First-principles data

- monoclinic YBi₂ScO₈ (space group C2/c, #15): r²SCAN calculated smallest direct band-gap energy Eg,dir 1.42 eV, calculated Eg^SOC 1.43 eV
- orthorhombic InGaAs₂ (space group Pmn2₁, #31): HSE06 calculated smallest direct band-gap energy Eg,dir 0.75 eV, calculated Eg^SOC 0.65 eV [observed: Ga0.5In0.5As (alloy, F-43m): band gap 0.75 eV, band gap 0.72 eV (polycrystal, 300 K, direct, n = 5e16 to 2.5e18 cm-3, photoconductivity)]
- IrN3F3 (space group P212121): HSE06 calculated smallest direct band-gap energy Eg,dir 3.83 eV
- tetragonal CuIn₃P₂S₂ (space group P4̄m2, #115): r²SCAN calculated smallest direct band-gap energy Eg,dir 0.29 eV
- rhombohedral CuAl₃O₆ (space group R3, #146): HSE06 calculated smallest direct band-gap energy Eg,dir 2.77 eV
- orthorhombic InAlP₂ (space group Pmc2₁, #26): HSE06 calculated smallest direct band-gap energy Eg,dir 2.44 eV, calculated Eg^SOC 2.18 eV [observed: Al0.5In0.5P (alloy, F-43m): smallest direct gap 2.61 eV (film, 6e+17 carriers per cm³, p-type cladding layer in laser structure, photoreflectance), smallest direct gap 2.69 eV (film, 5 K)]
- tetragonal LiTlMgGeSe₄ (space group I4̄, #82): HSE06 calculated smallest direct band-gap energy Eg,dir 2.46 eV, calculated Eg^SOC 2.21 eV
- monoclinic Sr₂(AsO₄)Cl (space group P2₁/c, #14): HSE06 calculated smallest direct band-gap energy Eg,dir 5.80 eV